Simulation summary

DFT (r2SCAN) predicts that CrAgGe2 (Amm2) has a net magnetic moment of 0.01 μB/atom.
r²SCAN+rVV10 predicts that CuTiO2(SeO3) (P21/c, #14) has a largest atomic moment of 0.64 μB, a magnetisation of 0.00 T and a lead of parallel spins over the best other order of -15.6 meV per magnetic atom.
r²SCAN+rVV10 gives Th2Co3P2N2 (I4mm) a volume of 13.9 Å³/atom.
r²SCAN+U predicts that BaV8O20 (P2) has a largest atomic moment of 0.62 μB, a magnetisation of 0.00 T and a lead of parallel spins over the best other order of -9 meV per magnetic atom.
r²SCAN+rVV10 gives Cu2NOF5 (Cc, #9) a net magnetic moment of 0.00 μB/atom.
r²SCAN+rVV10 predicts that In3As5O12 (I-43m, #217) has a shear modulus of 42 GPa and a Young's modulus of 109 GPa.
hybrid DFT (HSE06) gives BiPaO4 (bismuth protactinium oxide) (I41/amd, #141) a volume of 13.5 Å³/atom.
r²SCAN+rVV10 gives MnSe (P63mc) a volume of 24.6 Å³/atom. When it is measured, the volume is 24.70 Å³/atom (diffraction).
DFT (r2SCAN) predicts that BiPoONF2 (Pmm2, #25) has a bulk modulus of 121 GPa.
G0W0@HSE06 predicts that TlAgF4 (thallium silver fluoride) (C2/c, #15) has a least direct gap by G0W0 from HSE06 of 2.84 eV and an excess of the least direct gap over the band gap by G0W0 from HSE06 of 0.06 eV.
r²SCAN+rVV10 gives FeHfNS2 (I4/mmm, #139) a density of 6.68 g/cm³, an energy above competing phases of 390 meV/atom, a cohesive energy of 5.43 eV/atom and a states at Fermi level of 0.23 per eV per atom.
r²SCAN+rVV10 predicts that HgGaBiSe (mercury gallium bismuth selenide) (P63mc, #186) has a volume of 30.3 Å³/atom.